{"compound": "KBaAs", "space_group": "#194", "method": "PET-OMat-S (machine-learned potential)", "stiffness matrix element C44 [GPa]": 19.96, "Voigt-Reuss-Hill Poisson ratio ν_VRH": 0.271, "longitudinal acoustic velocity (polycrystalline average) [km/s]": 3.272, "speed of sound (shear waves, polycrystal) [km/s]": 1.834, "elastic-constant Debye temperature T_D [K]": 186.8}
{"compound": "C40 WSi2", "system": "under biaxial strain of +2% in the (10-10) plane", "measured": "WSi2 (I4/mmm): highest zone-centre phonon 450 cm⁻¹ (film, Raman scattering)", "method": "PET-MAD-S 1.6+D3(BJ) (machine-learned potential)", "remark": "without LO-TO splitting", "highest phonon wavenumber at q = 0 (without LO–TO splitting) [cm⁻¹]": 423}
{"compound": "LaLuP2", "space_group": "#166", "method": "r2SCAN", "ρ [g/cm3]": 6.400, "mean nearest-neighbour (NN) spacing [Å]": 2.863, "cell length a [Å]": 4.103, "c-axis lattice parameter [Å]": 20.06, "average distance from the Lu site to its 6 nearest neighbors [Å]": 2.824}
{"compound": "MgSn3O4", "space_group": "Cmcm", "system": "on the lattice of MgZn3O4", "method": "PBEsol", "density of states within about 0.4 eV of the Fermi energy [states/eV per atom]": 0.217}
{"compound": "In3GaBi4S4", "space_group": "P1", "method": "BEEF-vdW", "heat of formation [eV per atom]": -0.4}
{"compound": "In3GaAl2As6", "space_group": "#115", "method": "evGW@r2SCAN", "computed E_g [eV]": 1.3}
{"compound": "AgGeSb", "space_group": "#186", "system": "constrained to the NaGeSb lattice", "method": "r2SCAN", "mean nearest-neighbour (NN) spacing [Å]": 2.798, "average distance from the Ag site to its 7 nearest neighbors [Å]": 3.237}
{"compound": "SnTeS4", "space_group": "#10", "method": "rVV10", "volume per atom [Å³ per atom]": 24}
{"compound": "IrCuAl2", "space_group": "#186", "method": "MACE-MPA-0 (machine-learned potential)", "volume per atom [Å³ per atom]": 15}
{"compound": "MgCdHf2O6", "space_group": "#38", "method": "DD-r2SCANH", "computed E_g [eV]": 5.9}
{"compound": "NiB4", "space_group": "R-3m", "system": "-2% biaxial strain in the (0001) plane", "method": "r2SCAN", "lowest zone-center optical phonon frequency (negative if imaginary) [cm⁻¹]": 293.7}
{"compound": "AgAuAl2O4", "space_group": "P-6m2", "system": "+3% uniaxial strain along [0001], other dimensions held", "method": "ωB97X", "computed E_g^dir [eV]": 7.189}
{"compound": "BaLaPd6Au4", "space_group": "#71", "method": "r2SCAN", "computed E_g [eV]": 0.0}
{"compound": "PbTi2SnO6", "space_group": "#38", "system": "+3.6% biaxial strain parallel to (001), zero out-of-plane strain", "method": "r2SCAN", "mean nearest-neighbour (NN) spacing [Å]": 1.980, "shortest O–neighbor distance in the first coordination shell [Å]": 1.703, "largest O–ligand distance in the first coordination shell [Å]": 2.069}
{"compound": "B2Al4P5As", "space_group": "#156", "system": "under biaxial strain of +1.5% in the (0001) plane", "method": "HSE06", "computed E_g^dir [eV]": 1.366, "ΔE vs. the undeformed cell [meV atom⁻¹]": 4.942, "⟨σ_∥⟩ (tension positive) [GPa]": 2.887}
{"compound": "V3Au5", "space_group": "#38", "method": "MS-B86bl", "net magnetic moment μ [μB per atom]": 0.8}
{"compound": "LuInS2", "space_group": "P63/mmc", "method": "r2SCAN", "computed E_g [eV]": 0.9}
{"compound": "BeHgCdSe3", "space_group": "Imm2", "method": "PBEsol", "m_e* [m0]": 0.06}
{"compound": "LaFeAl4Ge2", "space_group": "#166", "method": "r2SCAN", "volume per atom [Å³ per atom]": 19}
{"compound": "Zn3TeS2", "space_group": "I212121", "system": "+3% biaxial strain in the (001) plane", "method": "PBEsol", "ΔE vs. the undeformed cell [meV atom⁻¹]": 11.77, "⟨σ_∥⟩ (tension positive) [GPa]": 3.076}
{"compound": "NbF4", "space_group": "#139", "measured": "a = 4.088, c = 8.135 Å (single crystal, 293 K, single-crystal X-ray diffraction), density 4.01 g/cm³ (powder, directly observed density)", "method": "r2SCAN+D3(BJ)", "cell length a [Å]": 4.074, "ρ [g/cm3]": 4.271, "mean nearest-neighbour (NN) spacing [Å]": 1.939, "mean separation ⟨d⟩ between niobium and its 6 closest neighbors [Å]": 1.983}
{"compound": "ScTa2Fe3", "space_group": "#123", "method": "PET-OMat-S (machine-learned potential)", "maximum phonon frequency at Γ (simulation cell) [cm⁻¹]": 280.4}
{"compound": "SrLaIr", "space_group": "#63", "method": "r2SCAN", "K_0 [GPa]": 36}
{"compound": "Pd9Al2Cd", "space_group": "#164", "method": "MS-B86bl", "density of states within about 0.4 eV of the Fermi energy [states/eV per atom]": 0.791}